First-principles data

With SCAN, we obtain for ZrIr2 (Fd-3m) a density of states within about 0.2 eV of the Fermi level of 0.907 states/eV per atom.
Calculations on SbB5N6 (#38) (fixed AlB5N6 cell) with GFN1-xTB (tight binding) (remark: doubtful: it relaxed to a cell whose proportions differ from the given one's by over 8%) yield a density of states within about 0.4 eV of the Fermi level of 0.334 states/eV per atom.
Calculations on the cobalt nickel boride CoNiB (#46) with PET-OMat-S (machine-learned potential) (remark: without LO-TO splitting) yield a top optical phonon of 505 cm-1.
Calculations on the silver copper nitride AgCu2N (#123) with PBEsol yield a shear modulus (Hill average) of 34.89 GPa, a Young's modulus (Hill average) of 95.04 GPa, an elastic constant C11 of 267.5 GPa, an elastic constant C12 of 64.64 GPa, an elastic constant C13 of 45.71 GPa and an elastic constant C33 of 200.3 GPa.
Calculations on Ca4Cl5F3 (P-43m) with r²SCAN yield a volume of 21 Å³/atom.
Calculations on the tungsten titanium oxide WTiO4 (#31) ((001) biaxial strain, ε = -1%) with r²SCAN yield a longest distance from Ti to its first shell of neighbours of 2.053 Å and a strain normal to the (001) plane of 1.235 %.
With r2SCAN+D3(BJ), we obtain for CsPbI2Br perovskite (P4/mmm) a mean electron mass of 0.18 m_e.
Calculations on wurtzite Si0.5Ge0.5 (#186) with LDA yield a computed smallest direct gap of 0.593 eV.
With PBEsol, we obtain for Co5Pd intermetallic (#155) (uniaxially strained by -3% along [1-100]) a mean transverse strain of 0.937 %.
With rVV10, we obtain for Hf3S4Se2 (#164) a volume of 24 Å³/atom.
With GFN1-xTB (tight binding), we obtain for diamond cubic silicon (#227) (external pressure of 3 GPa) a bulk modulus of 104 GPa. As measured, Si (Fd-3m) at ambient pressure has a bulk modulus of 97.8 GPa.
Calculations on Co2ZrSnH6 (Amm2) (spins ferromagnetic) with LDA yield a density of states within about 0.2 eV of the Fermi level of 0.488 states/eV per atom.
Calculations on the barium cadmium oxide Ba2CdO3 (#15) (fixed Ba2ZnO3 cell) with PBEsol yield a mean electron mass of 0.45 m_e.
Calculations on Zr5C2N3 (#12) with PET-OMat-S (machine-learned potential) (remark: without LO-TO splitting) yield a top optical phonon of 573 cm-1.
Calculations on Mn2Ge2Se2TeS (#6) with rVV10 (remark: not the ground state) yield a density of 5.141 g/cm³, a mean distance to the nearest neighbour of 2.638 Å, a lattice constant a of 4.030 Å, a lattice constant b of 3.952 Å, a lattice constant c of 11.62 Å and a β of the conventional cell of 91.01 °.
Calculations on ilmenite-type manganese metastannate ((0001) biaxial strain, ε = -1.5%) with PBE yield a volume of 12 Å³/atom. Experimentally, unstrained MnSnO3 (R-3) has a volume of 12.02 Å³/atom (diffraction).
With r²SCAN, we obtain for In5N2As3 (#160) (uniaxially strained by -0.8% along [0001]) a lattice constant a of 3.996 Å, a lattice constant c of 49.55 Å, a density of 6.012 g/cm³, a mean distance to the nearest neighbour of 2.358 Å, a shortest distance from In to its first shell of neighbours of 2.155 Å and a longest distance from In to its first shell of neighbours of 2.635 Å.
With WC, we obtain for a sheet of Sb2SeTe2 (+1.5% uniaxial strain along a shortest lattice vector, other dimensions held) a computed band gap of 0.7 eV.
Calculations on AuGaAl intermetallic (#216) with SevenNet-0 (machine-learned potential) yield a shear modulus (Hill average) of 9.96 GPa, a Young's modulus (Hill average) of 28.75 GPa, an elastic constant C11 of 90.42 GPa, an elastic constant C12 of 79.97 GPa and an elastic constant C44 of 15.33 GPa.
With AM05, we obtain for the scandium titanium oxide ScTiO3 (#160) (remark: doubtful: it includes the strain energy of another functional's geometry) an energy of formation of -3.1 eV/atom.
With PBE, we obtain for the scandium indium aluminum nitride Sc3In2Al3N8 (#8) ((010) biaxial strain, ε = +1.5%) a volume of 11 Å³/atom.
With HSE06@PBE, we obtain for indium phosphide (#166) a computed smallest direct gap of 1.231 eV. Experimentally, InP (sphalerite, F-43m) has a band gap of 1.35 eV (at Γ).
With PBEsol, we obtain for nickel oxide (#166) (uniaxially strained by -2% along [11-20]) a lattice constant a of 2.921 Å, a lattice constant c of 7.156 Å, a density of 7.130 g/cm³, a mean distance to the nearest neighbour of 2.052 Å, a shortest distance from Ni to its first shell of neighbours of 2.052 Å and a longest distance from Ni to its first shell of neighbours of 2.066 Å. Experiment gives unstrained NiO (NaCl type, rhombohedrally distorted, R-3m) a = 4.18 Å. Experiment gives unstrained NiO (trigonal, R-3m) a density of 6.79 g/cm³ (296 K, X-ray density).
With PBE, we obtain for ordered Zn0.25Hg0.75Te (#8) (remark: doubtful: it includes the strain energy of another functional's geometry) an energy of formation of -0.2 eV/atom.